First-principles data

Ti7TaC8 [Fm-3m]; r²SCAN; shear modulus 206 GPa; E 494 GPa
MnCoGa2 [P4/mmm]; r²SCAN; mass per unit volume 8.22 g/cc; energy relative to the most stable decomposition products 49 meV per atom; E_coh 3.59 eV/atom; total DOS at the Fermi energy 0.40 per eV per atom
Cs16Ag7Nd8CuBr48 [Fm-3m]; HSEsol; mass per unit volume 4.60 g/cc; energy relative to the most stable decomposition products 23 meV per atom
Bi7RhSb24S48 [Cm]; r2SCAN+rVV10; net magnetic moment μ 0.00 μB/atom
Al16N16O15SZn16 [Cm, no. 8]; r2SCANh; calculated bandgap energy 3.14 eV
SrPd2In [P63/mmc], (0001) surface; BEEF-vdW, on RPBE's structures; ΔE_ads of H* (DFT, BEEF-vdW) -0.36 eV; ΔE_ads of O* (DFT, BEEF-vdW) -1.80 eV; BEEF-vdW adsorption energy difference (H minus O) 1.44 eV
BaMn2Si2 [I4/mmm]; r²SCAN; atomic volume 20.7 Å3/atom
β-GaO(OH) [Pmn21]; r²SCAN; heat of formation -1.71 eV/atom [observed: GaO(OH) (Pnma): formation enthalpy = -705.1 kJ/mol, or -1.827 eV/atom (powder, from solubility measurements and heat-capacity entropy)]
BHfRh3 [Pm-3m, no. 221], (110)-oriented surface; PBEsol; vacuum work function 4.21 eV
Au2CuS4Sb [I-42m, no. 121]; HSE06; calculated bandgap energy 0.00 eV
Ag2MgSiTe4 [I-42m, no. 121], Fe-for-Si substitution (Fe_Si); the study of a defect (r2SCAN+rVV10, along one configuration coordinate); full width at half maximum of the defect emission at room temperature 0.13 eV
Fe5Ni2 [I4/mmm], (105) surface; r²SCAN; surface formation energy 2.49 J/m2